[GGA-PBE] monoclinic CoFe [C2/m, #12], +3% uniaxial deformation along [010]: net magnetic moment = 2.18 μB/atom; vs observed: unstrained Fe0.5Co0.5 (Pm-3m): saturation moment per atom 2.42 μB (magnetization)
[GGA-PBE] RuRhCo2 [C2/m]: net magnetic moment = 0.75 μB/atom
[GGA-PBEsol] monoclinic Fe5Mn [P2/m, #10], (010) plane strained biaxially by -1%: net magnetic moment = 1.85 μB/atom
[PW91] rhombohedral CoMn2NiSb2 [R3m, #160], external pressure of 6 GPa: net magnetic moment = 1.17 μB/atom
[GGA-PBEsol] orthorhombic Co3Fe4Ni [Pmm2, #25], (010) plane strained biaxially by -2% (remark: doubtful): net magnetic moment = 0.86 μB/atom
[PBE+U] orthorhombic EuGa3Ir2 [Cmcm, #63]: net magnetic moment = 1.19 μB/atom
[GGA-PBE] trigonal Co2IN [P3m1, #156] (remark: doubtful): net magnetic moment = 0.15 μB/atom
[SCAN] Mg7Ti [P-6m2]: net magnetic moment = 0.26 μB/atom
[r²SCAN] L12 Pt3Mn [Pm-3m], spins ferromagnetic: net magnetic moment = 1.16 μB/atom; vs observed: Pt3Mn (Cu3Au type, Pm-3m): saturation moment per atom 1.03 μB (77 K)
[GGA-PBE] Fe2PBr [R-3m]: net magnetic moment = 0.54 μB/atom
[LDA (VWN)] rhombohedral CoNi6Pt [R-3m, #166]: net magnetic moment = 0.63 μB/atom
[LDA] rhombohedral FeNb2Pt3 [R-3m, #166] (remark: not the ground state): net magnetic moment = 0.38 μB/atom
[GGA-PBE] Fe3NiB2 [Fmm2], +1.2% shear strain between [100] and [010]: net magnetic moment = 1.05 μB/atom
[GGA-PBEsol] MnRhAsBi [P3m1]: net magnetic moment = 0.98 μB/atom
[LDA] TaNi3 [I4/mmm], on the lattice of TaPd3: net magnetic moment = 0.00 μB/atom
[GGA-PBE] hexagonal B2Ni6Sn5 [P-62m, #189]: net magnetic moment = 0.00 μB/atom